First-principles data

NaSnP (P6₃mc, No. 186) was studied in HSEsol, where its calculated bandgap energy equals 1.10 eV. Measurements on it find a band gap of 0.95 eV (powder, diffuse reflectance). Within r2SCAN meta-GGA, Li4IrO4 (P2/m) is found to have a calculated bandgap energy of 0.00 eV. Within HSEsol, Li2CdS2 (P-4m2) is found to have a calculated bandgap energy of 3.18 eV. K2AuAs (P-3m1) was studied in HSE06 hybrid DFT, where its calculated bandgap energy equals 0.81 eV. KAgTe (P4/nmm, No. 129) was studied in HSEsol, where its calculated bandgap energy equals 1.54 eV. europium carbodiimide (EuCN₂) (Pnma, No. 62) was studied in r2SCAN meta-GGA, where its calculated bandgap energy equals 0.52 eV. Within HSE06 hybrid DFT, Pb₃HgBr₆ (P3̄m1, No. 164) is found to have a calculated bandgap energy of 1.21 eV. Within DD-r2SCANH, lithium trifluoroberyllate (LiBeF₃) (P2₁/c, No. 14) is found to have a calculated bandgap energy of 15.22 eV.